With r2SCAN+rVV10, we obtain for Cd2SbN3 in Cmc21 a bulk modulus of 126 GPa. Calculations on AgBi in Pmma with optB86b-vdW yield a density of 10.72 g/cm³, an energy above competing phases of 64 meV/atom and a states at Fermi level of 0.38 per eV per atom. With PBE0, we obtain for copper(I) orthovanadate (Cu3VO4) in I-42m a volume of 12 Å³/atom. Calculations on boron monoxide (BO) in R-3m with r2SCAN+D4 yield a shear modulus of 29 GPa and a Young's modulus of 72 GPa. Calculations on double perovskite Ba2CoMoO6 with r2SCAN+U yield a largest atomic moment of 2.64 μB, a magnetisation of 0.00 T and a lead of parallel spins over the best other order of -9 meV per magnetic atom. In experiments on it, the ordered moment is 2 μB (for Co, 4 K, neutron diffraction). Calculations on FeCoAl2 in I4/mmm with r²SCAN yield a largest atomic moment of 1.96 μB, a magnetisation of 0.00 T and a size of the spin polarisation at Fermi level of 0.00 %. With r2SCAN+rVV10, we obtain for NdCoSi in I4_1md (remark: 4f moments left out) a net moment of 0.0 μB/atom. Calculations on As7Cl3 in P-3 with r2SCAN+rVV10 yield a volume of 27 Å³/atom. With r²SCAN, we obtain for VIr2Pt6 in P-31m a density of 20.03 g/cm³, an energy above competing phases of 87 meV/atom, a cohesive energy of 6.08 eV/atom and a states at Fermi level of 1.15 per eV per atom. With r²SCAN, we obtain for Y2BiGaO7 in P-1 a net moment of 0.0 μB/atom. Calculations on 3BS (Pb4O2(SO4)(OH)2) with r2SCAN+rVV10 yield a bulk modulus of 34 GPa. With the study of adsorption in HSE06 (starting from r2SCAN's structures), we obtain for a (100)-oriented surface of thallium bismuth disulfide (TlBiS2) in Fd-3m an adsorption energy of O by HSE06 of 2.14 eV, an adsorption energy of S by HSE06 of 0.89 eV and an adsorption energy of O less that of S by HSE06 of 1.25 eV. With r²SCAN, we obtain for Pt8Ga in I4/mmm an energy of formation of -0.2 eV/atom. Calculations on IrPd4In5 in Cmmm with r²SCAN yield a volume of 17 Å³/atom. With r2SCAN+rVV10, we obtain for the SrCaGe (001) surface in Pnma a surface energy of 0.8 J/m2. Calculations on Na2LiSb in P6_3/mmc with HSE06 with spin-orbit coupling yield a computed band gap of 1.2 eV. With r2SCAN+U, we obtain for CsBa14GdNi16O32 in Pm a density of 6.04 g/cm³ and an energy above competing phases of 60 meV/atom. Calculations on the Cu3Sn (001) surface in Cmcm with r²SCAN yield a work function of 4.7 eV. With HSE06+D3, we obtain for Ga2SeS in P6_3mc a net moment of 0.0 μB/atom. Calculations on the (101) surface of NaGdAg8Cd2Sn4Se8S8 in C2 with r2SCAN+rVV10 yield a surface energy of 0.6 J/m2. With HSE06, we obtain for Cs3Li2SiAs3 in C2/m a computed band gap of 1.9 eV. Calculations on KAlAs2S5 in P1 with r²SCAN yield a bulk modulus of 18 GPa. With r²SCAN, we obtain for MnAs2 in Pa-3 a density of 6.10 g/cm³, an energy above competing phases of 46 meV/atom, a cohesive energy of 3.24 eV/atom and a states at Fermi level of 0.17 per eV per atom. With r²SCAN, we obtain for CaNb2O4 in Pbcm a bulk modulus of 167 GPa. Calculations on Na2CaPt2 in I4/mmm with r²SCAN yield a density of 7.72 g/cm³, an energy above competing phases of 228 meV/atom, a cohesive energy of 3.51 eV/atom and a states at Fermi level of 0.23 per eV per atom. Calculations on Cs6As2Se7 in P2_1 with HSE06+D3 yield a computed least direct gap of 1.96 eV, a computed band gap with spin-orbit coupling of 1.86 eV, a density of 4.36 g/cm³ and an energy above competing phases of 16 meV/atom. Calculations on the ZrNiB2 (150) surface in Cmcm (spin-paired calculation) with r²SCAN yield a surface energy of 2.6 J/m2. Calculations on GdAg15Hg8CdGe7Te16Se16 in P1 with r2SCAN+rVV10 (remark: the magnetic order is undecided) yield a net moment of 0.1 μB/atom. Calculations on Cs2TiCl4 in C2/c with r2SCAN+U yield a volume of 33 Å³/atom. With rev-vdW-DF2, we obtain for aluminium monosulfide (AlS) in P-62c a barrier to sliding of 0.32 meV/Å² and a barrier to sliding, at the harder gap if there are two of 0.32 meV/Å². With r²SCAN, we obtain for SrCuZnGaS4 in Cc a shear modulus of 30 GPa and a Young's modulus of 76 GPa. With r²SCAN, we obtain for barium metatantalate (BaTa2O6) in Pbam an energy of formation of -3.3 eV/atom.